{"formula": "GaBr2I", "sg": "P63/mmc", "xc": "GGA-PBEsol", "cell volume per atom [Å3/atom]": 38.4}
{"formula": "rhombohedral Sr2PtPd3", "sg": "R-3m", "case": "under biaxial strain of -1.6% in the (10-10) plane", "xc": "r²SCAN", "cell volume per atom [Å3/atom]": 19.8}
{"formula": "Ru4Al3Ge", "sg": "Pmmm", "xc": "r²SCAN", "cell volume per atom [Å3/atom]": 13.3}
{"formula": "orthorhombic Ca4Au4As3P", "sg": "Fmm2", "xc": "r2SCAN+SOC", "cell volume per atom [Å3/atom]": 22.2}
{"formula": "chalcostibite copper antimony disulphide", "case": "pressure: 8 GPa", "experiment": "CuSbS2 (Pnma) at ambient pressure: volume 20.69 Å³/atom (diffraction)", "xc": "r²SCAN", "cell volume per atom [Å3/atom]": 18.7}
{"formula": "perovskite potassium tantalum oxide", "experiment": "volume 12.69 Å³/atom (298 K, diffraction)", "xc": "WC", "cell volume per atom [Å3/atom]": 12.7}
{"formula": "rhombohedral Li7TaO6", "sg": "R3", "case": "under biaxial strain of +2.4% in the (0001) plane", "xc": "GGA-PBEsol", "cell volume per atom [Å3/atom]": 9.4}
{"formula": "CuAl2-type Zr2Ni", "experiment": "volume 18.32 Å³/atom (diffraction)", "xc": "GGA-PBEsol", "cell volume per atom [Å3/atom]": 17.7}
{"formula": "hexagonal ScZn2Al3", "sg": "P6/mmm", "xc": "HSE", "cell volume per atom [Å3/atom]": 17.5}
{"formula": "PbB2SnO6", "sg": "R-3", "xc": "optPBE-vdW", "cell volume per atom [Å3/atom]": 12.5}
{"formula": "orthorhombic Hg4ZnS2Se3", "sg": "Imm2", "xc": "GGA-PBEsol", "cell volume per atom [Å3/atom]": 25.9}
{"formula": "PbGe2Si5", "sg": "R3m", "xc": "GFN1-xTB (tight binding)", "cell volume per atom [Å3/atom]": 24.7}
{"formula": "rhombohedral CuGeBiTe", "sg": "R3m", "xc": "SevenNet-0 (machine-learned potential)", "cell volume per atom [Å3/atom]": 29.8}
{"formula": "orthorhombic Sr2Pd3", "sg": "Immm", "xc": "BEEF-vdW", "cell volume per atom [Å3/atom]": 24.6}
{"formula": "monoclinic Cu2HgGeS2Se2", "sg": "C2", "xc": "r2SCAN0", "cell volume per atom [Å3/atom]": 21.4}
{"formula": "cubic Ga4SbP3", "sg": "P-43m", "xc": "DFT-LDA", "cell volume per atom [Å3/atom]": 21.8}
{"formula": "PdIn", "sg": "Pm-3m", "case": "-0.8% uniaxial strain along [110]", "xc": "r²SCAN", "cell volume per atom [Å3/atom]": 17.4}
{"formula": "tetragonal Ag2AlBSe4", "sg": "I-4", "xc": "r²SCAN", "cell volume per atom [Å3/atom]": 21.8}
{"formula": "orthorhombic Nb2MoIn9", "sg": "Fmmm", "xc": "r²SCAN", "cell volume per atom [Å3/atom]": 20.6}
{"formula": "cubic TiPtZnIn", "sg": "F-43m", "xc": "MACE-MPA-0 (machine-learned potential)", "cell volume per atom [Å3/atom]": 16.7}
{"formula": "Zr3S3Se2Te", "sg": "P3m1", "case": "-0.8% biaxial strain in the (0001) plane", "xc": "DFT-LDA", "cell volume per atom [Å3/atom]": 22.8}
{"formula": "WC-type zirconium monotelluride", "experiment": "volume 23.68 Å³/atom (diffraction)", "xc": "DFT-LDA", "cell volume per atom [Å3/atom]": 23.0}
{"formula": "pyrite-type GeN2", "sg": "Pa-3", "case": "under biaxial strain of +1.5% in the (001) plane", "xc": "r2SCAN-L", "cell volume per atom [Å3/atom]": 8.9}
{"formula": "hexagonal ScAl2", "sg": "P6_3/mmc", "xc": "vdW-DF-cx", "cell volume per atom [Å3/atom]": 17.9}